DFT results

crystal & symmetry & system & method & remark & result & expt. \\
\hline
IrTiGeSi & P4mm, No. 99 & - & vdW-DF2 & - & electronic DOS in a window of about ±0.2 eV centered on the Fermi energy 0.605 states/eV per atom; mean Fermi speed 3.398 10⁵ m/s & - \\
PbAl$_{2}$Fe$_{3}$ & P$\bar{3}$m1, No. 164 & - & DFT (PBEsol) & - & net spin moment 0.17 μ_B/atom & - \\
YScO3 & P21/m & - & G0W0+BSE & - & index of refraction at 589 nm (excitons included) 2.135 & - \\
InPt$_{2}$F$_{8}$ & C2/m, No. 12 & +2% biaxial strain in the (010) plane & r2SCAN meta-GGA & - & longest Pt–neighbour distance in the first coordination sphere 2.040 angstrom & - \\
Zr2CoIr3In2 & C222 & +3% biaxial strain in the (010) plane & DFT (PBEsol) & - & electronic DOS in a window of about ±0.2 eV centered on the Fermi energy 0.429 states/eV per atom; spin polarisation in the vicinity of the Fermi level 15.58 %; largest single-site spin moment (m$_{max}$) 0.668 μ_B; energy relative to the unstrained structure 16.78 meV per atom; direction-averaged in-plane stress σ$_{ip}$ (positive for tension) 3.540 GPa & - \\
Ir$_{4}$NbMg$_{3}$ & P4/mmm, No. 123 & - & HSE06 hybrid DFT & doubtful: it includes the strain energy of another functional's geometry & formation enthalpy -0.64 eV per atom & - \\
CdZn3S4 & P3m1 & - & r2SCAN+D3(BJ) & - & mean atomic volume 20.6 Å³ per atom & - \\
Au$_{2}$TiHf & P4mm, No. 99 & -1.5% biaxial strain in the (001) plane & DFT (PBEsol) & - & softest optical mode frequency at q = 0 (negative if unstable) 103.6 cm^-1 & - \\
wurtzite boron monophosphide & P6$_{3}$mc, No. 186 & +1.6% uniaxial strain along [0001] & DFT-LDA & - & mean atomic volume 11.5 Å³ per atom & unstrained BP (F-43m): volume 11.68 Å³/atom (diffraction) \\
RhPdCu6 & P4/mmm & - & r2SCAN meta-GGA & - & room-temperature resistivity 7.3 micro-ohm cm & - \\
Nb$_{3}$Ta & P2/m, No. 10 & - & LDA (VWN) & - & electronic DOS in a window of about ±0.2 eV centered on the Fermi energy 1.519 states/eV per atom; mean Fermi speed 4.025 10⁵ m/s & - \\
SnZrS$_{2}$Te$_{2}$ & P3m1, No. 156 & - & SCAN+rVV10 & - & mean atomic volume 27.4 Å³ per atom & - \\
ZrSi$_{2}$O$_{6}$ & P$\bar{3}$1m, No. 162 & - & r2SCAN meta-GGA & - & mean atomic volume 9.4 Å³ per atom & - \\
TiHf$_{2}$Se$_{6}$ & R$\bar{3}$, No. 148 & +3% biaxial strain in the (0001) plane & DFT-LDA & doubtful: the gap is so narrow that the bands may be crossed or inverted & theoretical energy band gap 0.04 eV & - \\
MgRb$_{2}$H$_{4}$ & I4/mmm, No. 139 & - & DD-RSH-CAM & - & theoretical energy band gap 5.72 eV & - \\
TiMo$_{2}$S$_{3}$Se$_{3}$ & R3, No. 146 & on the lattice of Zr2TiS3Se3 & r2SCAN+rVV10 & - & theoretical energy band gap 0.00 eV & - \\
ScGeSe$_{3}$ & Cmc2$_{1}$, No. 36 & -0.5% biaxial strain in the (010) plane & HSE06 hybrid DFT & - & theoretical energy band gap 0.00 eV & - \\
SnPtCa & P4/nmm, No. 129 & - & HSE06 hybrid DFT & - & theoretical energy band gap 0.00 eV & - \\
V$_{4}$Nb$_{5}$Ta & Amm2, No. 38 & - & r2SCAN meta-GGA & - & electronic DOS in a window of about ±0.4 eV centered on the Fermi energy 1.440 states/eV per atom; maximum zone-centre vibrational frequency of the computational cell 239.5 cm^-1; excess enthalpy over a mechanical mixture of I4/mmm Ta$_{3}$V$_{2}$ and I4/mmm Nb$_{3}$V$_{2}$ 4.502 meV per atom & - \\
GaAg$_{3}$Sr & I4mm, No. 107 & - & DFT (PBEsol) & - & softest optical mode frequency at q = 0 (negative if unstable) 11.96 cm^-1 & - \\
Sn$_{2}$WZrS$_{8}$ & C2/m, No. 12 & - & DFT (PBEsol) & - & θ$_{D}$ from elastic constants 254.9 K & - \\
Al$_{2}$Zn$_{2}$MgCa & P$\bar{3}$m1, No. 164 & - & HSE06 hybrid DFT & - & theoretical energy band gap 0.00 eV & - \\
ZnPbSeTe & Cc, No. 9 & - & DFT (PBEsol) & - & harmonic mean of the directional hole effective masses 0.387 mₑ; G$_{H}$ 13.24 GPa; Hill-averaged Young's modulus 35.14 GPa; polycrystalline Poisson's ratio ν (Hill average) 0.328; polycrystalline longitudinal sound velocity 2.713 km/s & - \\
Mg$_{2}$RbBO$_{3}$Br$_{2}$ & R32, No. 155 & - & SevenNet-l3i5 (machine-learned potential) & - & incompressibility 21 GPa & - \\
ZnRhSc$_{2}$ & P4/mmm, No. 123 & - & DFT (PBEsol) & doubtful & mean Fermi speed 3.449 10⁵ m/s; ħω_p (directional average) 4.960 eV; Drude plasma frequency for light polarized in the basal plane 4.955 eV & - \\
Zn$_{3}$NiIr$_{2}$Ti$_{3}$ & P$\bar{6}$2m, No. 189 & on the lattice of Ti3Ir2NiAl3 & DFT (PBEsol) & - & e-ph resistivity at 300 K (I ∥ ab) 125.0 micro-ohm cm; phonon-limited electrical resistivity ρ$_{c}$ at 300 K 92.88 micro-ohm cm; λ$_{e}$-ph 0.506; electron MFP at 300 K 2.576 nm & - \\
CoGe (cobalt monogermanide) & Pnma, No. 62 & - & optB88-vdW & - & formation enthalpy -0.19 eV per atom & - \\
Fe$_{4}$Mo & I4/m, No. 87 & - & MACE-MPA-0 (machine-learned potential) & without LO-TO splitting & highest optical phonon frequency at Γ 263 cm^-1 & - \\
NaClF & I4/mmm & - & r2SCAN meta-GGA & - & crystallographic density D$_{x}$ 2.507 g/cm³; average nearest-neighbor distance ⟨d$_{NN}$⟩ 2.194 angstrom; lattice constant a 3.351 angstrom; lattice parameter c 18.28 angstrom; average distance from the Na site to its 5 nearest neighbors 2.353 angstrom & - \\
KFrF$_{2}$ & R$\bar{3}$m, No. 166 & -3.6% biaxial strain in the (0001) plane & HSE06 hybrid DFT & - & theoretical energy band gap 7.03 eV & - \\
Al$_{3}$In$_{2}$P$_{5}$ & R3m, No. 160 & - & HSE06 hybrid DFT & - & theoretical energy band gap 1.99 eV & - \\
Zn$_{2}$SSe & P$\bar{4}$m2, No. 115 & at 1.5 GPa & HSE06 hybrid DFT & without LO-TO splitting & highest optical phonon frequency at Γ 324 cm^-1 & - \\